Computed values

Crystal & Symmetry & System & Functional & Remark & Result & expt. \\
\hline
monoclinic Cu$_{7}$S$_{3}$Cl$_{4}$ & Cm & - & DFT-r2SCAN & - & contrast of the reflectance between polarisations at 555 nm 5 points & - \\
tetragonal FeTiTaO$_{6}$ & P4$_{2}$nm & - & r2SCAN+U & - & largest atomic moment 4.02 μB; magnetisation 0.00 T; lead of parallel spins over the best other order -7 meV per magnetic atom & - \\
rhombohedral Li$_{8}$Hg$_{2}$Sn & R-3m & - & phonons alone in r2SCAN, at 300 K & - & mean free path of electrons at 300 K in r2SCAN 5.3 nm & - \\
orthorhombic Hf$_{3}$CO$_{4}$ & Cmcm & temperature: 300 & Boltzmann equation in r2SCAN & - & mean lattice thermal conductivity in r2SCAN at 300 K 14.3 W/(m K); lattice thermal conductivity in its worst direction at 300 K by the Boltzmann equation in r2SCAN 12.06 W/(m K); ratio of the best direction's lattice thermal conductivity to the worst's at 300 K by the Boltzmann equation in r2SCAN 1.30; mean width of the phonons, as a share of their frequency, at 300 K by the Boltzmann equation in r2SCAN 1.30 %; share of the lattice thermal conductivity that is tunnelling between modes at 300 K by the Boltzmann equation in r2SCAN 2.00 % & - \\
orthorhombic Zn$_{2}$BeO$_{3}$ & Cmc2$_{1}$ & - & HSE06+D3 & - & calculated band gap 4.03 eV & - \\
rhombohedral BaTiO3 & R3m & - & at 0 K, r2SCAN & - & largest clamped Pockels coefficient r 26.95 pm/V; largest clamped n³r over the permittivity along the field 11.29 pm/V; clamped n³r in the best direction 309.9 pm/V & - \\
trigonal Sb$_{2}$PTe$_{3}$I$_{3}$ & P31m & - & rev-vdW-DF2 & - & net moment 0.00 μB/atom & - \\
rhombohedral HgNiO$_{2}$ & R-3m & temperature: 300 & r2SCAN+U & without scattering by spins & lattice thermal conductivity in its best direction at 300 K by the Boltzmann equation in r2SCAN+U 29.53 W/(m K); mean lattice thermal conductivity with one isotope of each element at 300 K by the Boltzmann equation in r2SCAN+U 21.87 W/(m K); lattice thermal conductivity along a at 300 K by the Boltzmann equation in r2SCAN+U 17.27 W/(m K); lattice thermal conductivity along b at 300 K by the Boltzmann equation in r2SCAN+U 17.27 W/(m K); lattice thermal conductivity along c at 300 K by the Boltzmann equation in r2SCAN+U 29.53 W/(m K) & - \\
trigonal Na$_{3}$C$_{4}$S & P3m1 & - & r2SCAN+rVV10, for the best-conducting or the mean polarisation & - & photon energy at which transitions between bands give an ε2 of 1 for the best-conducting or the mean polarisation 0.44 eV; energy of the lowest plasmon for the best-conducting or the mean polarisation 1.71 eV & - \\
ReSi2 & I4/mmm & - & DFT-r2SCAN & - & volume 13.1 Å³/atom & volume = 12.58 Å³/atom (diffraction) \\
monoclinic Rb$_{2}$BaSnTe$_{4}$ & P2$_{1}$/c & - & r2SCANh & - & energy of formation -1.21 eV/atom & - \\
orthorhombic Sc$_{3}$S$_{4}$ & Cmmm & - & r2SCAN+rVV10 & - & energy of formation -2.24 eV/atom & - \\
Cu2BeSiSe4 & I-42m & - & DFT-r2SCAN & - & bulk modulus 76 GPa & - \\
orthorhombic PmCu$_{2}$BS$_{4}$ & Ama2 & - & DFT-r2SCAN & 4f moments left out & net moment 0.00 μB/atom & - \\
cubic Rh$_{2}$P & Fm-3m & - & DFT-PBEsol & - & resistivity at 300 K of a square wire 8 nm wide, with spin-orbit coupling 16.0 μΩ cm & - \\
rhombohedral Tl$_{2}$CaS$_{2}$ & R-3m & temperature: 900, bands: hse06, carriers: holes, doping: 19 & strained cells' levels (r2SCAN, without spin-orbit coupling) & - & holes' deformation potential 2.3 eV & - \\
rhombohedral Sr$_{2}$Pr$_{2}$As$_{3}$Br & R-3m & - & r2SCAN+rVV10 & - & shear modulus 32 GPa; Young's modulus 79 GPa & - \\
tetragonal Hf$_{2}$CoCuSn$_{2}$ & P-4m2 & - & DFT-HSE06 & - & calculated least direct gap 0.38 eV & - \\
trigonal InAl$_{2}$F$_{9}$ & P321 & - & DFT-r2SCAN & - & shear modulus 43 GPa; Young's modulus 84 GPa & - \\
MgTaVRhIr2Sb3 & Cm & - & DFT-r2SCAN & - & net moment 0.00 μB/atom & - \\
orthorhombic KCaSiH$_{3}$Br$_{2}$ & Pna2$_{1}$ & - & DFT-HSE06 & - & calculated least direct gap 4.23 eV; density 2.36 g/cm³; energy above competing phases 83 meV/atom & - \\
Lu2PtB3C3Bi & R3 & - & DFT-r2SCAN & - & volume 15.1 Å³/atom & - \\
triclinic Be$_{4}$O$_{3}$(SeO$_{4}$) & P1 & - & Boltzmann equation in r2SCAN & - & share of the lattice thermal conductivity that is tunnelling between modes at 300 K by the Boltzmann equation in r2SCAN 8.53 %; ratio of the best direction's lattice thermal conductivity to the worst's at 300 K by the Boltzmann equation in r2SCAN 3.50; lattice thermal conductivity in its worst direction at 300 K by the Boltzmann equation in r2SCAN 2.66 W/(m K); mean width of the phonons, as a share of their frequency, at 300 K by the Boltzmann equation in r2SCAN 1.58 %; mean lattice thermal conductivity in r2SCAN at 300 K 6.9 W/(m K) & - \\
cubic ScRh$_{2}$In(1 1 1) slab & Fm-3m & - & DFT-r2SCAN & - & surface energy 2.00 J/m2 & - \\
monoclinic Be$_{5}$Al$_{6}$O$_{14}$ & P2$_{1}$ & - & DFT-HSE06 & - & calculated least direct gap 6.98 eV & - \\
monoclinic Cs$_{2}$MnWN$_{4}$ & Cm & - & DFT-r2SCAN & - & volume 19.0 Å³/atom & - \\
AlB2-type MgB$_{2}$ & P6/mmm & - & DFT-r2SCAN & - & shear modulus 128 GPa; Young's modulus 300 GPa & shear modulus = 115.3 GPa (ceramic, resonant ultrasound spectroscopy), Young's modulus = 273.5 GPa (ceramic, resonant ultrasound spectroscopy) \\
monoclinic BaPbV$_{2}$O$_{7}$ & Pc & - & r2SCAN+rVV10 & - & density 5.46 g/cm³; energy above competing phases 9 meV/atom; cohesive energy 5.84 eV/atom & - \\
rhombohedral HfTaCoNiSi$_{2}$ & R3m & - & DFT-r2SCAN & - & bulk modulus 190 GPa & - \\
triclinic Gd$_{5}$Sc$_{3}$O$_{12}$ & P-1 & - & derived from displacements and Berry phases for the dielectric response (r2SCAN) & - & mean frequency of the polar vibrations 121 cm⁻¹ & - \\
tetragonal AlTaO$_{4}$ & I4$_{1}$md & temperature: 300 & Boltzmann equation in r2SCAN & - & mean lattice thermal conductivity at 300 K by the Boltzmann equation in r2SCAN 10.86 W/(m K); lattice thermal conductivity in r2SCAN at 300 K in the worst direction 10.5 W/(m K); ratio of the best direction's lattice thermal conductivity to the worst's at 300 K by the Boltzmann equation in r2SCAN 1.05; mean width of the phonons, as a share of their frequency, at 300 K by the Boltzmann equation in r2SCAN 1.90 %; share of the lattice thermal conductivity that is tunnelling between modes at 300 K by the Boltzmann equation in r2SCAN 4.26 % & AlTaO4 (C2/m): thermal conductivity = 3.9 W/(m K) (polycrystal, 94.5% dense, 298 K, laser flash with DSC heat capacity) \\
CrNbVO6 & P312 & - & r2SCANh & - & calculated band gap 1.93 eV & - \\